Formula  Symmetry  Case  Functional  Remark  Highest zone-center phonon frequency [cm⁻¹]  observed
double perovskite Sr2VMoO6  -  -  SevenNet-l3i5 (machine-learned potential)  not the ground state; without LO-TO splitting  757  -
cuprite cuprous oxide  -  uniaxially strained by -1.5% along [111]  rigid-ion Morse (force field)  without LO-TO splitting  713  unstrained Cu2O (cuprite, Pn-3m): highest zone-centre phonon = 605 cm⁻¹ (single crystal, infrared reflectance with Kramers-Kronig transformation)
pyrite-type germanium dioxide  -  pressure: 6 GPa  rigid-ion Morse (force field)  without LO-TO splitting  935  GeO2 (rutile-type, P42/mnm) at ambient pressure: highest zone-centre phonon = 873 cm⁻¹ (300 K, micro-Raman spectroscopy)
trigonal Zn2SSe  No. 156  biaxially strained by +1% in the (0001) plane, cell otherwise fixed  DFT-PBE  without LO-TO splitting  278  -
tetragonal TeMoO6  No. 99  -  DFT-PBEsol  without LO-TO splitting  956  -
cubic BaS (barium sulfide)  No. 225  fixed PbS cell  DFT-r2SCAN  without LO-TO splitting  216  unstrained BaS (NaCl type, Fm-3m): zone-centre TO phonon = 158 cm⁻¹
α-tin monoxide  No. 129  -  r2SCAN+rVV10  without LO-TO splitting  479  -
orthorhombic ZrTiC2  No. 59  -  PET-OMAD-S (machine-learned potential)  doubtful: it relaxed to a cell whose proportions differ from the given one's by over 8%; without LO-TO splitting  799  -
monoclinic FePd3B4  No. 6  -  PET-OMat-S (machine-learned potential)  without LO-TO splitting  895  -
BCT-zinc oxide  -  uniaxially strained by -0.75% along [100]  PET-OMat-S (machine-learned potential)  without LO-TO splitting  553  unstrained ZnO (P63mc): highest zone-centre phonon = 551.7 cm⁻¹ (single crystal, 10 K, inelastic neutron scattering)
hexagonal BaTiO3  P63/mmc  -  PET-MAD-S 1.6 (machine-learned potential)  without LO-TO splitting  777  BaTiO3 (P4mm): highest zone-centre phonon = 515 cm⁻¹ (single crystal, Raman)
tetragonal BAl2N3  No. 119  -  PET-MAD-S 1.6 (machine-learned potential)  without LO-TO splitting  1015  -
tetragonal Cs2K3CuO2Te  No. 115  -  MACE-MPA-0 (machine-learned potential)  without LO-TO splitting  600  -
monoclinic HfNbMo2  No. 10  -  DFT-PBEsol  without LO-TO splitting  230  -
cubic AlSb (aluminum antimonide)  No. 216  fixed GaSb cell  SCAN  without LO-TO splitting  329  unstrained AlSb (F-43m): highest zone-centre phonon = 319 cm⁻¹ (infrared reststrahlen reflectivity)
hexagonal CaCuP  No. 194  uniaxially strained by -3% along [0001]  DFT-r2SCAN  without LO-TO splitting  300  -
zinc-blende CuCl  F-43m  +4.5% uniaxial strain along [110]  GFN1-xTB (tight binding)  without LO-TO splitting  219  unstrained CuCl (F-43m): highest zone-centre phonon = 173 cm⁻¹ (single crystal, 80 K, Raman)
rhombohedral AlInN2  No. 166  fixed ScInN2 cell  DFT-PBEsol  without LO-TO splitting  498  -
trigonal BaSr2Ti3O9  No. 164  -  MACE-MPA-0+D3(BJ) (machine-learned potential)  without LO-TO splitting  796  -
cubic AlGa3P4  No. 215  biaxially strained by +3% in the (001) plane, cell otherwise fixed  DFT-PBEsol  without LO-TO splitting  397  -
cubic Ni2AlGe  No. 225  -  PET-OMat-S (machine-learned potential)  without LO-TO splitting  284  -
tetragonal Al2PAs  No. 115  -  PET-OMAD-S (machine-learned potential)  without LO-TO splitting  409  -
monoclinic Ge7Si5  No. 5  -  GFN1-xTB (tight binding)  without LO-TO splitting  399  -
cubic Mg3CdS4  No. 215  under biaxial strain of -4.5% in the (111) plane  DFT-PBEsol  without LO-TO splitting  377  -